Computed values

rutile RhO₂ | PBEsol | D(E) averaged from about 0.4 eV below to about 0.4 eV above EF: 0.559 states/eV per atom
Ru2CoNiAl4 in R-3m, neutral Co-on-Ru antisite, 32-atom cell | SCAN (remark: doubtful: the average over energy may be far from the value at the Fermi level itself, and can even change the other way) | D(E) averaged from about 0.4 eV below to about 0.4 eV above EF: 0.250 states/eV per atom
BaPbSn₂O₆ in #25 | MACE-MPA-0 (machine-learned potential) | average volume per atom: 14.5 A^3/atom
CoTaNbO6 in Cm | PBEsol | maximum spin magnetic moment on a single atom: 2.435 μB
Fe2CoNi in I4/mmm, (100) surface, 7.3 Å film | PBE | D(E) averaged from about 0.2 eV below to about 0.2 eV above EF: 1.200 states/eV per atom | spin polarization P close to the Fermi level: -71.19 % | maximum spin magnetic moment on a single atom: 2.966 μB
ordered Hf₀.₅Ti₀.₅Si₂ in #38, tantalum dopant on a hafnium site (Ta_Hf), 1 out of 9 | PBE | unit-cell edge length a: 3.615 Å | length of lattice vector b: 3.610 Å | c lattice constant: 14.07 Å | average distance from the dopant site to its 10 nearest neighbors: 2.761 Å | change in average atomic volume: -0.557 %
SOD-MgO, (001) facet, 9.4 Å thick film | HSE06@PBE | computed energy gap: 2.07 eV; vs measured: bulk MgO (magnesia, Fm-3m): band gap = 7.8 eV
Ag₅Al in #10 | PBE | average distance between Ag and its 12 nearest neighbours: 2.917 Å
BaPbLaPO₆ in #216 | PBEsol | heat of formation: -2.46 eV atom⁻¹
FeNiS2, sheet | PBE | magnetic moment per atom: 0.31 μ_B/atom
LaCu2InO4 in C2/m, (010) surface, 5.5 Å film | LDA | computed smallest valence-to-conduction band gap at the same k-point: 0.996 eV
Ta₂O₅ in #65 | HSE06@PBE | computed smallest valence-to-conduction band gap at the same k-point: 4.562 eV; vs measured: Ta2O5 (Amm2): band gap = 4.0 eV (powder, diffuse reflectance)
Mg₂ZrO₄ in #74, lanthanum dopant on a zirconium site (La_Zr), 1 out of 4 | PBEsol | substitutional energy: 4.11 eV
ordered Ga₀.₅Al₀.₅N in #156, magnesium dopant on an aluminum site (Mg_Al), 1 out of 9 | PBEsol (remark: doubtful: the moment doesn't fit the electron count, so bands are partly filled on this k-mesh) | net spin magnetic moment per cell: 0.600 μB | maximum spin magnetic moment on a single atom: 0.045 μB
ordered Sn₀.₅Ge₀.₂₅Si₀.₂₅O₂ in #35, antimony dopant on a tin site (Sb_Sn) (site 2 of 2), 1 out of 8 | PBEsol | unit-cell edge length a: 6.433 Å | length of lattice vector b: 6.435 Å | c lattice constant: 6.041 Å | average distance from the dopant site to its 6 nearest neighbors: 2.042 Å | change in average atomic volume: 1.000 %
ordered Hg₀.₅Zn₀.₅Se₀.₅Te₀.₅ in #156, (112̄0) facet, 4.3 Å thick film | PET-OMAD-S (machine-learned potential) | surface energy: 0.19 J/m^2